Formula, Space group, Case, Functional, Remark, Result, observed
monoclinic ZnSrTeO₅, C2/c, -, GGA-PBEsol, -, low-frequency dielectric constant 12, -
monoclinic silver cadmium bismuth oxide Ag₃Cd₂BiO₆, C2/m, (010) plane strained biaxially by -1%, DFT-LDA, -, atomic volume 15 Å³/atom, -
rhombohedral tristrontium dibismuthide, R3̄, -, r2SCAN+D4, doubtful: it includes the strain energy of another functional's geometry, formation enthalpy -1.1 eV atom⁻¹, -
hexagonal ScPt₂Ga intermetallic, P6₃/mmc, -, mBEEF, -, atomic volume 17 Å³/atom, -
CaCo3ZnAl, P2/m, -, optB88-vdW, -, mean density of states in a window of roughly ±0.2 eV centred on E_F 1.007 states/eV per atom; spin polarisation near the Fermi level -51.99 %; max. atomic spin moment m_s 1.221 Bohr magnetons, -
monoclinic sodium lithium cadmium oxide NaLiCdO₂, C2/m, (001) plane strained biaxially by +0.75%, HSEsol, -, calculated bandgap 2.4 eV, -
orthorhombic sodium silver chloride Na₂AgCl₃, Immm, -, GGA-PBEsol, without LO-TO splitting, top zone-centre optical mode 196 cm-1, -
monoclinic AsSeCl, P2₁/m, -, r2SCAN+D3(BJ), -, hole eff. mass (directional harmonic avg.) 1.147 m_0, -
monoclinic yttrium silver indium sulfide Y₃Ag₄InS₈, C2/m, -, r²SCAN, -, calculated minimum direct energy gap 1.423 eV, -
α-cristobalite silicon(IV) oxide, -, "+2% (100) biaxial strain, out-of-plane dimension fixed", HSE, -, calculated bandgap 7.3 eV, unstrained SiO2 (phase not stated): band gap 9.0 eV (indirect)
rhombohedral Cu₂SiCl₆, R3, -, HSE06+D3(BJ), -, atomic volume 20 Å³/atom, -
tetragonal TaNbCr₄ intermetallic, I4̄m2, -, r2SCAN+rVV10, -, mean density of states in a window of roughly ±0.4 eV centred on E_F 0.999 states/eV per atom, -
tetragonal scandium copper selenide ScCuSe₂, P4̄2₁m, same cell size and shape as ScCuS₂, RS-DDH, -, calculated bandgap 1.3 eV, -
tetragonal Al₅P₂AsBi₂, I4̄m2, -, AM05+SOC, doubtful: it includes the strain energy of another functional's geometry, formation enthalpy -0.1 eV atom⁻¹, -
monoclinic PbSnGe₃Si₃, Pm, -, GGA-PBEsol, -, lowest zone-center optical phonon frequency (negative if imaginary) 35.70 cm-1, -
L21 SnCo₂Mn, -, (001) plane strained biaxially by +1.5%, PBEsol+SOC, -, mean density of states in a window of roughly ±0.2 eV centred on E_F 0.350 states/eV per atom; max. atomic spin moment m_s 3.186 Bohr magnetons; highest atom-resolved orbital moment m_L in absolute value 0.036 Bohr magnetons, "unstrained SnCo2Mn (L2_1, Fm-3m): ordered moment 3.6 μB (for Mn)"
Sc3Ir2In3, P-62m, -, HSE, doubtful: it includes the strain energy of another functional's geometry, formation enthalpy -0.8 eV atom⁻¹, -
trigonal yttrium gallium selenide YGaSe₃, P3m1, -, DFT-LDA, doubtful: the gap is so narrow that the bands may be inverted, hole eff. mass (directional harmonic avg.) 0.419 m_0, -
monoclinic AgCuRbFrTe₂, C2/m, -, optB88-vdW, doubtful: it includes the strain energy of another functional's geometry, formation enthalpy -0.6 eV atom⁻¹, -
trigonal cobalt nickel silicide CoNi₂Si₆, P3̄m1, -, TM, -, atomic volume 13 Å³/atom, -
tetragonal Ti₂Pt₃Ga intermetallic, P4/mmm, -, HSE, -, K_0 195 GPa, -
orthorhombic YSeI, Pmmn, -, r2SCAN+rVV10, -, formation enthalpy -2.1 eV atom⁻¹, -
trigonal calcium manganese arsenide CaMn₂As₂, P3̄m1, (0001) plane strained biaxially by +1%, HSE, not the ground state, atomic volume 23 Å³/atom, -
AuGa5Te8, P-42m, -, GGA-PBEsol, without LO-TO splitting, top zone-centre optical mode 230 cm-1, -
RbRhSe2, R3m, -, vdW-DF2, -, effective mass of electrons 0.38 m_0, -
stannite SnHgCu₂Se₄, I4̄2m, -, MACE-MPA-0 (machine-learned potential), -, formation enthalpy -0.3 eV atom⁻¹, -
cubic nickel silver antimonide Ni₂AgSb, Fm3̄m, same cell size and shape as Ni₂CuSb, MACE-MPA-0 (machine-learned potential), -, lowest zone-center optical phonon frequency (negative if imaginary) 176.4 cm-1, -
monoclinic Rb₄HCl₂Br, P2/m, -, B1WC, -, calculated bandgap 4.6 eV, -
Be3Cd2STe4, Cm, -, PBEsol+D3(BJ), doubtful: it includes the strain energy of another functional's geometry, energy relative to the composition-weighted average of Be₅STe₄ and Cd₅STe₄ in their Imm2 forms 39.97 meV/atom, -
double perovskite barium magnesium tungstate, Fm3̄m, -, r²SCAN, -, lowest zone-center optical phonon frequency (negative if imaginary) 122.5 cm-1; average high-frequency dielectric constant 4.223; zero-frequency electronic refractive index (directional average) 2.055; n_e − n_o 0.000, -
L10 PtV, -, "ε_[001] = -1%, uniaxial", PBEsol+D3(BJ)-ATM, -, atomic volume 13 Å³/atom, unstrained PtV (P4/mmm): volume 14.08 Å³/atom (diffraction)
monoclinic Ag₂La₂Ca₂SeS₅, Cm, -, r²SCAN, without LO-TO splitting, top zone-centre optical mode 292 cm-1, -